r2SCAN run on LiNbO3-type ZnSnO3 (R3c) finished: modulus of rigidity = 84 GPa, tensile modulus = 221 GPa
r2SCAN run on Fe2Ni3Pt3 (Im-3m) finished: modulus of rigidity = 86 GPa, tensile modulus = 230 GPa
r2SCAN run on orthorhombic Sr2PbTi4SnO12 (Pmm2) finished: modulus of rigidity = 44 GPa, tensile modulus = 109 GPa
r2SCAN run on monoclinic Cs2RbGaOS2 (P2_1/c) finished: modulus of rigidity = 7 GPa, tensile modulus = 18 GPa
r2SCAN run on Th2CdP2O2 (P-4m2) finished: modulus of rigidity = 62 GPa, tensile modulus = 156 GPa
r2SCAN run on CoNiB2 (Amm2) finished: modulus of rigidity = 146 GPa, tensile modulus = 373 GPa
r2SCAN+rVV10 run on monoclinic GeTeO4 (P2_1/m) finished: modulus of rigidity = 27 GPa, tensile modulus = 65 GPa
r2SCAN+U+rVV10 run on orthorhombic MoOF3 (Imm2) finished: modulus of rigidity = 32 GPa, tensile modulus = 76 GPa
r2SCAN run on cubic Zn3WN4 (P-43m) finished: modulus of rigidity = 68 GPa, tensile modulus = 178 GPa
r2SCAN run on monoclinic RbRh5S8 (C2/m) finished: modulus of rigidity = 36 GPa, tensile modulus = 93 GPa
r2SCAN run on cubic Ta7Fe17Al8 (Fm-3m) finished: modulus of rigidity = 151 GPa, tensile modulus = 373 GPa
r2SCAN run on trigonal Mg3InB2 (P3m1) finished: modulus of rigidity = 40 GPa, tensile modulus = 102 GPa
r2SCAN+rVV10 run on Bi2Mg6Al3SbTe6 (P31m) finished: modulus of rigidity = 17 GPa, tensile modulus = 44 GPa
r2SCAN+U run on orthorhombic Cs4BiFeO6 (Amm2) finished: modulus of rigidity = 17 GPa, tensile modulus = 46 GPa
r2SCAN run on orthorhombic MgSiN2 (Pmc2_1) finished: modulus of rigidity = 97 GPa, tensile modulus = 247 GPa [measured: MgSiN2 (Pna21): shear modulus 113 GPa (powder), Young's modulus 281 GPa (powder)]
r2SCAN run on orthorhombic CaHgTi2O6 (Pmc2_1) finished: modulus of rigidity = 71 GPa, tensile modulus = 182 GPa